DFT results

Hf$_{2}$ZrRh [P4/mmm] was studied in rVV10, where its formation energy equals -0.45 eV per atom. RuSF [P3m1] was studied in rVV10, where its formation energy equals -0.94 eV per atom. HfNbTi$_{2}$N$_{4}$ [I4/mmm] was studied in HSE06 (remark: doubtful: it includes the strain energy of another functional's geometry), where its formation energy equals -1.59 eV per atom. Hf$_{3}$S$_{2}$Se$_{2}$Te$_{2}$ [C2/m] was studied in HSE06+D3(BJ), where its formation energy equals -1.44 eV per atom. Ta$_{2}$NbRe [Fm$\bar{3}$m] was studied in rMS-RPBEl, where its formation energy equals -0.25 eV per atom. Within LDA, MgRhCu$_{2}$ [I4/mmm] is found to have a formation energy of -0.12 eV per atom. Ta$_{2}$NbVN$_{4}$ [P4mm] was studied in HSE06 (remark: not the ground state; doubtful: it includes the strain energy of another functional's geometry), where its formation energy equals -1.02 eV per atom. Bi$_{3}$SbO$_{2}$Se$_{4}$ [Cm] was studied in r2SCAN+D3(BJ)-ATM (remark: doubtful: it includes the strain energy of another functional's geometry), where its formation energy equals -0.67 eV per atom. Within LDA, RuAl [I41/amd] (remark: doubtful: it includes the strain energy of another functional's geometry) is found to have a formation energy of -0.30 eV per atom. When RuAl (Pm-3m) is measured, the formation enthalpy is -0.5649 eV/atom (calorimetry). Within TPSS, TaNb$_{2}$ [Fd$\bar{3}$m] (remark: doubtful: it includes the strain energy of another functional's geometry) is found to have a formation energy of 0.16 eV per atom. Mo$_{2}$O$_{2}$BrCl$_{7}$ [P1] was studied in LDA (remark: doubtful: it includes the strain energy of another functional's geometry), where its formation energy equals -1.30 eV per atom. Within r2SCAN, Ir3Ga2Al [P4/mmm] is found to have a formation energy of -0.63 eV per atom. Within LDA, AuInPd$_{2}$ [P4mm] (remark: doubtful: it includes the strain energy of another functional's geometry) is found to have a formation energy of -0.27 eV per atom. Within PET-OMat-S (machine-learned potential), YIr$_{3}$B$_{2}$ [P6/mmm] is found to have a formation energy of -0.69 eV per atom. Within PBEsol, Sr$_{2}$PdTeO$_{6}$ [C2/m] is found to have a formation energy of -1.86 eV per atom. Within AM05, YRu$_{2}$GeP [I4mm] is found to have a formation energy of -0.92 eV per atom. Within PBEsol, AuCuAg [P3m1] is found to have a formation energy of 0.04 eV per atom. Within LDA, Sn$_{2}$O$_{3}$ [P2$_{1}$/c] (remark: doubtful: it includes the strain energy of another functional's geometry) is found to have a formation energy of -1.77 eV per atom. In$_{2}$BP$_{3}$ [I$\bar{4}$m2] was studied in r2SCAN (remark: doubtful: it includes the strain energy of another functional's geometry), where its formation energy equals -0.04 eV per atom. Within LDA, SrMg$_{5}$N$_{2}$Sb$_{2}$ [I4/mmm] is found to have a formation energy of -0.80 eV per atom. Y$_{2}$IrSi [Amm2] was studied in mBEEF, where its formation energy equals -0.88 eV per atom. PdSb2 [Pnnm] was studied in r2SCAN, where its formation energy equals -0.35 eV per atom. Within HSE06, Ba$_{2}$Bi [I4/mmm] is found to have a formation energy of -0.93 eV per atom. Within r2SCAN, Nb8CuAg3 [I4mm] is found to have a formation energy of 0.12 eV per atom.